Compound  Space group  Theory  Volume per atom [A^3/atom]  lab value
NaCaFeAmO6  F-43m  r2SCAN+U  12.8  -
CoGe4  I4/mmm  DFT-r2SCAN  16.5  -
skutterudite Os4LaSb12  -  DFT-r2SCAN  24.2  -
Pt3Pd2Sb2  C2/m  DFT-r2SCAN  17.9  -
ZnPt3Y2  P63/mmc  DFT-r2SCAN  18.4  -
AlY5S4  I4/m  DFT-r2SCAN  22.4  -
Zn2VTi3  P4/mmm  DFT-r2SCAN  15.6  -
SiO2 (silica)  C2/m  DFT-r2SCAN  18.4  SiO2 (P3121): volume = 12.58 Å³/atom (diffraction)
PtPdV6  Pm-3  DFT-r2SCAN  13.8  -
Ga8Ag2Cu  Immm  DFT-r2SCAN  17.8  -
PuAgRb2Cl6  I4/m  r2SCAN+U  30.5  -
Mn2Zn5Ga  Pbam  DFT-r2SCAN  14.0  -
PdIrNi2  R-3m  DFT-r2SCAN  12.9  -
HfLi2Rb2Se4  C2/m  r2SCAN+rVV10  25.1  -
AgZrMg  P4/nmm  DFT-r2SCAN  20.4  -
Mg4SnGe  R-3m  DFT-r2SCAN  23.6  -
Zn10Au6Pt  P-31m  DFT-r2SCAN  15.8  -
InNi2Ce2  P4/mbm  DFT-r2SCAN  20.3  -
In2IrBa  Cmcm  DFT-r2SCAN  26.3  volume = 25.71 Å³/atom (diffraction)
CrLi3O4Cl  P4/nmm  DFT-r2SCAN  12.0  -
Pd4Ti2HfAs4  Pm  DFT-r2SCAN  17.1  -
C6H8Cl3NO  P21/c  r2SCAN+rVV10  11.9  volume = 12.38 Å³/atom (299 K, diffraction)
AgLa2F8  C2/m  DFT-r2SCAN  16.6  -
ZrPtZn2  Cmcm  DFT-r2SCAN  16.5  -